{"compound": "ZrPdSn", "space_group": "P6₃mc", "method": "DFT-r2SCAN", "density ρ [g/cc]": 8.618, "average nearest-neighbor distance ⟨d_NN⟩ [Å]": 2.740, "a-axis length [Å]": 4.503, "unit cell dimension c [Å]": 6.942, "smallest separation between any palladium atom and another atom [Å]": 2.704, "experiment": "ZrPdSn (AgAsMg type, F-43m): density = 8.32 g/cm³ (powder, X-ray density)"}
{"compound": "LiAg₂Al", "space_group": "Fm3̄m", "method": "DFT-r2SCAN", "density ρ [g/cc]": 6.677, "average nearest-neighbor distance ⟨d_NN⟩ [Å]": 2.722, "a-axis length [Å]": 6.286, "mean distance d_avg of the 8 nearest atoms from the Li site [Å]": 2.722, "experiment": "a = 6.316 Å (diffraction)"}
{"compound": "TiTaMnNi", "space_group": "F-43m", "system": "-0.5% biaxial strain in the (001) plane", "method": "DFT-r2SCAN", "density ρ [g/cc]": 10.43, "average nearest-neighbor distance ⟨d_NN⟩ [Å]": 2.606, "shortest Ti–neighbor distance in the first coordination shell [Å]": 2.606, "longest Ti bond length in the first coordination shell [Å]": 2.606, "strain perpendicular to the (001) plane [%]": 0.605}
{"compound": "Ta4ZrTi3Si4", "space_group": "C2/m", "method": "DFT-r2SCAN", "density ρ [g/cc]": 9.233, "average nearest-neighbor distance ⟨d_NN⟩ [Å]": 2.611, "a-axis length [Å]": 5.165, "unit cell dimension b [Å]": 14.45, "unit cell dimension c [Å]": 5.164, "lattice parameter β (conventional cell) [degrees]": 91.52}
{"compound": "Sc₃YO₆", "space_group": "R3̄", "method": "DFT-r2SCAN", "density ρ [g/cc]": 4.167, "average nearest-neighbor distance ⟨d_NN⟩ [Å]": 2.070, "a-axis length [Å]": 9.045, "unit cell dimension c [Å]": 10.79, "mean distance d_avg of the 6 nearest atoms from the Y site [Å]": 2.213}
{"compound": "Ba₄In₂AlGaO₁₀", "space_group": "Imm2", "method": "DFT-PBEsol", "density ρ [g/cc]": 6.247, "average nearest-neighbor distance ⟨d_NN⟩ [Å]": 2.084, "a-axis length [Å]": 5.878, "unit cell dimension b [Å]": 15.32, "unit cell dimension c [Å]": 6.112, "average bond length from Ga to its 4 closest atoms [Å]": 1.849}
{"compound": "LiBC₄P₄", "space_group": "P4̄3m", "method": "DFT-r2SCAN", "density ρ [g/cc]": 1.115, "average nearest-neighbor distance ⟨d_NN⟩ [Å]": 1.651, "a-axis length [Å]": 6.561, "mean first-shell distance at the P site [Å]": 1.546}
{"compound": "LaAuGe₂", "space_group": "R3̄m", "method": "DFT-r2SCAN", "density ρ [g/cc]": 9.086, "average nearest-neighbor distance ⟨d_NN⟩ [Å]": 2.759, "a-axis length [Å]": 4.286, "unit cell dimension c [Å]": 16.58, "mean distance d_avg of the 6 nearest atoms from the Au site [Å]": 2.662}